DFT results

HSE06+D3 gives C4H5N3O2 (P1) a cell volume per atom of 9.6 Å³ per atom. In experiments on it, the volume is 9.69 Å³/atom (105 K, diffraction). BEEF-vdW gives Ti2TaIr (P4/mmm) a theoretical bandgap of 0.00 eV. PBEsol predicts that lead thiosilicate (Pb₂SiS₄) (Ama2) has a harmonic mean of the directional hole effective masses of 0.856 m_e. PBEsol predicts that Mn3Si (Fm-3m) (remark: doubtful) has a lattice constant a of 5.565 Å, a theoretical density of 7.433 g cm⁻³, a mean nearest-neighbor separation of 2.410 Å, a minimum first-shell distance around Si of 2.410 Å and a d_max from Si to its first coordination shell of 2.410 Å. When it is measured, a = 5.722 Å (DO3) and the density is 6.71 g/cm³ (low temperature form, pycnometry). PBEsol+DMFT predicts that Mn2FeNi3 (P4/mmm) has a theoretical bandgap of 0.00 eV. HSE06 gives CdSnSSe (Pmm2) a density of states within about 0.2 eV of the Fermi energy of 0.110 states/eV per atom. GFN1-xTB (tight binding) predicts that hexagonal close-packed platinum (remark: doubtful: it relaxed to a cell whose proportions differ from the given one's by over 8%) has a Voigt–Reuss–Hill shear modulus of 30.24 GPa, a VRH Young's modulus of 85.07 GPa, an energy relative to the face-centred cubic (fcc) structure of -31.19 meV/atom and a Poisson's ratio from the Hill-averaged bulk and shear moduli of 0.407. In experiments on Pt (Fm-3m), the Young's modulus is 167 GPa (polycrystal, drawn). In experiments on Pt (fcc, Fm-3m), the shear modulus is 61.2 GPa and the Poisson's ratio is 0.39 (293 K). r²SCAN predicts that NbSn₂ (I4/mcm) has a theoretical density of 8.142 g cm⁻³, a mean nearest-neighbor separation of 2.903 Å, a lattice constant a of 6.955 Å, a lattice parameter c of 5.571 Å and a shortest Sn nearest-neighbor distance of 2.961 Å. In the lab, NbSn2 (Fddd) shows a density of 8.08 g/cm³. PBEsol gives Mg₅CoS₆ (C2/m) an E_form of -1.20 eV per atom. MACE-MPA-0 (machine-learned potential) gives YScIn2N4 (R3m) (+3% biaxial strain in the (0001) plane, other dimensions held) an energy difference ΔE with respect to the unstrained lattice of 27.72 meV/atom and a ⟨σ∥⟩ (tension positive) of 10.57 GPa. PBEsol gives Ag₂Cu₃ (I4/mmm) a cell volume per atom of 13.5 Å³ per atom. r²SCAN predicts that Ru₃CuAl₄ (Pmmm) has a theoretical bandgap of 0.00 eV. LDA gives KSrSb (P6₃/mmc) (remark: without LO-TO splitting) a highest phonon wavenumber at q = 0 (without LO–TO splitting) of 147 cm⁻¹. PBEsol gives cubic perovskite potassium cadmium trifluoride (same cell size and shape as RbCdF₃) a theoretical minimum vertical band gap of 4.541 eV. rev-vdW-DF2 predicts that AlSbSe (P2₁/m) (same cell size and shape as AlAsSe) has a Voigt–Reuss–Hill shear modulus of 12.44 GPa, a VRH Young's modulus of 33.08 GPa and a Poisson's ratio from the Hill-averaged bulk and shear moduli of 0.330. rev-vdW-DF2 predicts that H₄MnO₂F₂ (C2/m) (same cell size and shape as H₄CuO₂F₂) has a photon energy at which the absorption coefficient reaches 10 μm⁻¹ of 5.787 eV, an optical reflectance for 589 nm light of 5.467 %, a refractive index at 589 nm of 1.610, an absorption index k at 589 nm of 0.005, a refractive index at 193 nm of 1.617 and an absorption index k at 193 nm of 0.311. SevenNet-0+D3(BJ) (machine-learned potential) gives Ga₂TeSe (P3m1) a bulk elastic modulus of 28 GPa. N12 gives Ti2MnPt2CoAl2 (P-4m2) a net magnetic moment μ of 0.13 μB/atom. vdW-DF2 predicts that Hf₃ZrS₈ (C2/m) (remark: doubtful: it includes the strain energy of another functional's geometry) has a configurational energy (R3̄m ordering taken as zero) of 0.072 meV/atom. EAM (force field) gives CoAgCu₅ (R3m) a lowest zone-center optical phonon frequency (negative if imaginary) of 32.72 cm⁻¹. optB86b-vdW predicts that ScIr₂Cd (Fm3̄m) has a density of states within about 0.2 eV of the Fermi energy of 0.522 states/eV per atom, an average vF of 6.149 10⁵ m/s, a Voigt–Reuss–Hill shear modulus of 61.79 GPa, a VRH Young's modulus of 166.2 GPa, an elastic stiffness c11 of 216.8 GPa and an elastic stiffness c12 of 159.9 GPa. PBEsol predicts that Hf₅Ru₃ (P4/mmm) has a bulk elastic modulus of 175 GPa. PBEsol gives bunsenite (nickelous oxide) (-0.8% biaxial strain parallel to (001)) (remark: not the ground state; doubtful) an energy difference ΔE with respect to the unstrained lattice of 1.038 meV/atom and a ⟨σ∥⟩ (tension positive) of -2.159 GPa. LDA gives L21 MnCo₂Si a density of states within about 0.2 eV of the Fermi energy of 0.416 states/eV per atom, an average vF of 3.991 10⁵ m/s, a spin polarisation of the electronic states near the Fermi level of 41.13 % and a maximum site-projected spin moment of 2.756 μB. When it is measured, the ordered moment is 3.57 μB (Heusler, for Mn).